Calculated properties

alpha-USrO4 by PBEsol (remark: without LO-TO splitting) => highest zone-center phonon 683 cm⁻¹
trigonal B2Al4As5P in No. 156 by SevenNet-l3i5 (machine-learned potential) (remark: without LO-TO splitting) => highest zone-center phonon 679 cm⁻¹
triclinic ScAu3O6 in No. 2 by MACE-MPA-0+D3(BJ) (machine-learned potential) (remark: doubtful; without LO-TO splitting) => highest zone-center phonon 635 cm⁻¹
orthorhombic SrLi2Ni in No. 63 by PET-OMat-S (machine-learned potential) (remark: without LO-TO splitting) => highest zone-center phonon 375 cm⁻¹
tetragonal Co2PdNi4 in No. 107 by EAM (force field) (remark: without LO-TO splitting) => highest zone-center phonon 304 cm⁻¹
SbInF6 in R-3 by PET-MAD-S 1.6 (machine-learned potential) (remark: without LO-TO splitting) => highest zone-center phonon 531 cm⁻¹
monoclinic Ag2MgZrSeS3 in No. 6 by r²SCAN (remark: without LO-TO splitting) => highest zone-center phonon 385 cm⁻¹
hexagonal KBaSb in No. 189 by N12 (remark: without LO-TO splitting) => highest zone-center phonon 148 cm⁻¹
PbFI, sheet, +2% uniaxial strain in its plane, at right angles to a shortest lattice vector, other dimensions held by LDA (remark: without LO-TO splitting) => highest zone-center phonon 344 cm⁻¹
monoclinic HfVCo2B6 in No. 12 by PBEsol (remark: without LO-TO splitting) => highest zone-center phonon 989 cm⁻¹
trigonal CsKGe2P2 in No. 156 by PBEsol (remark: without LO-TO splitting) => highest zone-center phonon 349 cm⁻¹
tetragonal Ti4N2O5 in No. 108 by HSE06 (remark: without LO-TO splitting) => highest zone-center phonon 801 cm⁻¹
ScCu2Zn in P4/mmm by r²SCAN (remark: without LO-TO splitting) => highest zone-center phonon 225 cm⁻¹
tetragonal Cu4PtAl5 in No. 123 by PET-OMat-S (machine-learned potential) (remark: without LO-TO splitting) => highest zone-center phonon 356 cm⁻¹
rhombohedral ZnInPS in No. 160 by r²SCAN (remark: without LO-TO splitting) => highest zone-center phonon 348 cm⁻¹
Y2NiZnO6 in C2/m by PET-OMat-S (machine-learned potential) (remark: without LO-TO splitting) => highest zone-center phonon 631 cm⁻¹
tetragonal Be4ZnS5 in No. 119 by PET-OMat-S+D3(BJ) (machine-learned potential) (remark: without LO-TO splitting) => highest zone-center phonon 656 cm⁻¹
TaMoCr2C2 in Pm by PBEsol (remark: without LO-TO splitting) => highest zone-center phonon 760 cm⁻¹
tetragonal Ti5In11 in No. 99 by PET-OMAD-S (machine-learned potential) (remark: without LO-TO splitting) => highest zone-center phonon 245 cm⁻¹
trigonal KLiVF6 in No. 149 by CHGNet 0.3.0 (machine-learned potential) (remark: without LO-TO splitting) => highest zone-center phonon 573 cm⁻¹
FeCoAl4O8 in F-43m by MACE-MPA-0 (machine-learned potential) (remark: not the ground state; without LO-TO splitting) => highest zone-center phonon 735 cm⁻¹
Pt10FeNi in P2/m by PET-OMat-S (machine-learned potential) (remark: not the ground state; without LO-TO splitting) => highest zone-center phonon 201 cm⁻¹
orthorhombic Pb3GeS4 in No. 31 by PET-MAD-S 1.6 (machine-learned potential) (remark: without LO-TO splitting) => highest zone-center phonon 251 cm⁻¹
orthorhombic Pb2Zn6Se4Te3S in No. 42 by PET-OMat-S (machine-learned potential) (remark: without LO-TO splitting) => highest zone-center phonon 290 cm⁻¹
La2SiO2 in I4/mmm by MACE-MPA-0 (machine-learned potential) (remark: without LO-TO splitting) => highest zone-center phonon 449 cm⁻¹
trigonal ZrS2O6 in No. 164 by SevenNet-l3i5+D3(BJ) (machine-learned potential) (remark: without LO-TO splitting) => highest zone-center phonon 1068 cm⁻¹
tetragonal chromium disilicide in No. 123 by r²SCAN (remark: not the ground state; without LO-TO splitting) => highest zone-center phonon 498 cm⁻¹; vs experiment: CrSi2 (P6222): highest zone-centre phonon = 456 cm⁻¹ (the highest Raman-active mode, at 295 K, by Raman spectroscopy, on a single crystal)
monoclinic Ag2MgSiSeTe3 in No. 8 by PET-MAD-S 1.6+D3(BJ) (machine-learned potential) (remark: without LO-TO splitting) => highest zone-center phonon 378 cm⁻¹
Ti4CoPd in P4/mmm by MACE-MPA-0 (machine-learned potential) (remark: without LO-TO splitting) => highest zone-center phonon 317 cm⁻¹
tetragonal Ba2Fe2OSe2Cl2 in No. 139 by PBEsol (remark: without LO-TO splitting) => highest zone-center phonon 276 cm⁻¹
Li3CdSc8Ni4 in I4/mmm by PET-OMat-S (machine-learned potential) (remark: without LO-TO splitting) => highest zone-center phonon 336 cm⁻¹
tetragonal Ca2Pd4As3Sb in No. 115 by PET-OMat-S (machine-learned potential) (remark: without LO-TO splitting) => highest zone-center phonon 227 cm⁻¹